Task: estimate the GGA-PBEsol result for Mo2TaHf (Fm-3m, #225).
Answer: Debye temperature from elastic constants 267.0 K

Task: estimate the HSE12s result for AgCoSc2 (P4/mmm, #123).
Answer: calculated energy gap 0.0 eV

Q: What does DSH give for Ga3InZn2O8 (R-3m, #166)?
A: The calculated smallest direct gap is 5.116 eV.

Task: estimate the Stillinger-Weber (force field) result for ZnHgCd4S6 (P3m1, #156) (remark: without LO-TO splitting).
Answer: maximum zone-center phonon frequency (no LO-TO splitting) 441 1/cm

Task: estimate the BLYP result for SrW2O6 (C2/m).
Answer: calculated smallest direct gap 1.425 eV

Q: What does HSE give for Ta3N2S (P63/mmc, #194)?
A: The calculated energy gap is 0.0 eV.

Experimentally, unstrained ZrSe3 (P21/m) has a volume of 23.89 Å³/atom (diffraction).
Task: estimate the rVV10 result for ZrSe3 (P21/m, #11) (+1.5% biaxial strain in the (001) plane).
Answer: mean atomic volume 25 Å^3/atom

Task: estimate the HSE result for ZnAu2Y2 (Cmmm, #65).
Answer: lowest ω_opt(Γ) (< 0 if imaginary) 63.26 1/cm

Q: What does r²SCAN give for Cu2HgGeS2Te2 (C2) (-2% biaxial strain in the (010) plane)?
A: The longest Te bond length in the first coordination shell is 2.794 Å and the strain component in the direction normal to (010) is 2.458 %.

Q: What does HSE give for Cd3Zn2S4Se (R3m) (-0.5% uniaxial strain along [11-20])?
A: The mean atomic volume is 24 Å^3/atom.

Q: What does LDA give for Mn2GeTe4 (I-42m, #121)?
A: The enthalpy of formation is 0.0 eV atom⁻¹.

Q: What does r²SCAN give for Ga2AlLi3O6 (C2/m, #12)?
A: The electron band mass is 0.47 mₑ.